formula & space group & case & measured & theory & remark & result \\
\hline
cubic K$_{2}$PtBr$_{6}$ & - & +3% biaxial strain in the (001) plane & unstrained K2PtBr6 (Fm-3m): volume = 30.80 Å³/atom (diffraction) & SevenNet-l3i5 (machine-learned potential) & - & mean atomic volume 33.2 Å3/atom \\
Pb$_{2}$HfTiO$_{6}$ & P4/mmm & - & - & SevenNet-l3i5 (machine-learned potential) & - & mean atomic volume 13.4 Å3/atom \\
anti-Ruddlesden-Popper Ba$_{4}$Sb$_{2}$O & - & +3% uniaxial strain along [110] & - & MACE-MPA-0 (machine-learned potential) & - & ΔE vs. the undeformed cell 5.155 meV per atom; uniaxial normal stress (compression negative) 1.458 GPa \\
ordered Mg$_{0.5}$Zn$_{0.5}$O & P4/mmm & +1.5% biaxial strain in the (001) plane & - & DFT-PBEsol & - & lattice parameter along the a axis 3.049 angstrom; unit-cell edge length c 4.186 angstrom; theoretical density 5.193 g cm⁻³; average nearest-neighbor distance 2.093 angstrom; shortest Zn–neighbor distance in the first coordination shell 2.093 angstrom; longest center-to-vertex distance in the Zn coordination polyhedron 2.156 angstrom \\
MnWO4 & Cmmm, #65 & ferromagnetic configuration & - & DFT-PBEsol & - & magnetic moment per atom 0.71 μB/atom \\
rock-salt ZrC & Fm-3m & - & C44 = 159.3 GPa (cubic, single crystal, 298 K), Poisson's ratio = 0.2, longitudinal speed of sound = 8.24 km/s (298 K), Debye temperature = 587 K (diffraction) & rVV10 & - & C$_{44}$ 148.7 GPa; Poisson's ratio (Hill) 0.207; longitudinal sound velocity v$_{l}$ (polycrystalline) 8.140 km s⁻¹; S-wave velocity of the polycrystalline material 4.949 km s⁻¹; Debye temperature from elastic wave velocities 686.7 K \\
delafossite CuInO2 & R-3m & - & - & DFT-PBE & - & lowest zone-center optical phonon frequency (negative if imaginary) 121.8 cm⁻¹ \\
CSi$_{7}$ & I$\bar{4}$2m & - & - & DFT (r2SCAN) & - & Debye temperature from elastic wave velocities 740.4 K \\
HfZr$_{2}$Ti$_{2}$N$_{5}$ & R3m & +1.6% biaxial strain in the (0001) plane & - & DFT (r2SCAN) & - & mean atomic volume 11.2 Å3/atom \\
Co$_{3}$PdB$_{2}$ & Fmm2 & +1.5% uniaxial strain along [001] & - & RPBE & - & calculated E$_{gap}$ 0.00 eV \\
Pd$_{5}$B & I4/mmm & - & - & DFT-PBE & - & mean atomic volume 14.3 Å3/atom \\
β-MoSi$_{2}$ & P6$_{4}$22 & - & MoSi2 (I4/mmm): highest zone-centre phonon = 440 cm⁻¹ (Raman scattering) & DFT (r2SCAN) & without LO-TO splitting & highest-frequency Γ mode without LO–TO splitting 418 cm⁻¹ \\
TiSn$_{3}$Se$_{8}$ & C2/m & - & - & DFT (LDA) & doubtful: it includes the strain energy of another functional's geometry & E$_{form}$ -0.53 eV per atom \\
TaNbCo6 & P4/mmm & - & - & SCAN & - & electronic density of states near the Fermi level (within about 0.2 eV) 0.625 states/eV per atom \\
ordered Sn$_{0.2}$Si$_{0.3}$Ge$_{0.5}$ & I$\bar{4}$m2 & -2.4% uniaxial strain along [110], other dimensions held & - & B3LYP & - & calculated lowest direct bandgap 1.113 eV \\
Sr$_{3}$HfTi$_{2}$O$_{9}$ & Cmmm & - & - & DFT (r2SCAN) & - & lattice parameter along the a axis 5.617 angstrom; b lattice parameter 16.86 angstrom; unit-cell edge length c 3.997 angstrom; theoretical density 5.976 g cm⁻³; average nearest-neighbor distance 2.113 angstrom \\